DFT results

LuMgPb [I4/mmm, tetragonal]
functional: DFT-r2SCAN
mean atomic volume: 25.2 A^3/atom

SrCdF₄ [I4₁/a, tetragonal]
functional: DFT-r2SCAN
mean atomic volume: 14.6 A^3/atom

trirutile magnesium antimonate
functional: DFT-r2SCAN
mean atomic volume: 11.2 A^3/atom
experimental value: volume 10.97 Å³/atom (diffraction)

B1 barium monosulfide
functional: DFT-HSE06
mean atomic volume: 32.9 A^3/atom
experimental value: volume 32.58 Å³/atom (diffraction)

ScFeC₂ [P4/nmm, tetragonal]
functional: DFT-r2SCAN
mean atomic volume: 10.4 A^3/atom

CaAg₁₀Al₂ [Fmmm, orthorhombic]
functional: DFT-r2SCAN
mean atomic volume: 18.4 A^3/atom

Nd₃In₄Ge [I4/mcm, tetragonal], no spin
functional: DFT-r2SCAN
mean atomic volume: 26.8 A^3/atom

Hf₉Mo₄B [P6₃/mmc, hexagonal]
functional: r2SCAN+rVV10
mean atomic volume: 18.9 A^3/atom
experimental value: volume 19.27 Å³/atom (diffraction)

TaVB₃ [Cmcm, orthorhombic]
functional: DFT-r2SCAN
mean atomic volume: 9.1 A^3/atom

Ni₄Sb₃Te₅ [R3, rhombohedral]
functional: r2SCAN+rVV10
mean atomic volume: 21.1 A^3/atom

BiScS₃ [R3c, rhombohedral]
functional: DFT-r2SCAN
mean atomic volume: 24.0 A^3/atom

Ga₃AlP₄ [P4̄3m, cubic]
functional: DFT-HSE06
mean atomic volume: 20.4 A^3/atom

RhSbSe [P2₁3, cubic]
functional: r2SCAN+D4
mean atomic volume: 19.9 A^3/atom

Nb2Cr2C3 [R-3m]
functional: DFT-r2SCAN
mean atomic volume: 11.3 A^3/atom

SrPtIn [Pnma, orthorhombic]
functional: DFT-r2SCAN
mean atomic volume: 24.5 A^3/atom

ErCoGe₂ [Cmcm, orthorhombic]
functional: DFT-r2SCAN
mean atomic volume: 17.1 A^3/atom

Cu2HgSiS4 [I-42m]
functional: DFT-HSE06
mean atomic volume: 19.5 A^3/atom

Sc2AgHg [Fm-3m]
functional: DFT-r2SCAN
mean atomic volume: 20.6 A^3/atom

Gd₄Ga₂O₉ [P2₁/c, monoclinic]
functional: DFT-r2SCAN
mean atomic volume: 14.5 A^3/atom

Pt7CdSb2 [I4/mmm]
functional: DFT-r2SCAN
mean atomic volume: 18.0 A^3/atom

Ac₂Hg₂Sn₃ [C2/m, monoclinic]
functional: DFT-r2SCAN
mean atomic volume: 29.8 A^3/atom

MgCd [Pm3̄m, cubic]
functional: r2SCAN+rVV10
mean atomic volume: 20.6 A^3/atom
experimental value: MgCd (Pmma): volume 21.31 Å³/atom (diffraction)

LiHgVO4 [P-421m]
functional: r2SCAN+U
mean atomic volume: 13.8 A^3/atom

MgCd2S3 [Cmc21]
functional: r2SCAN+rVV10
mean atomic volume: 24.1 A^3/atom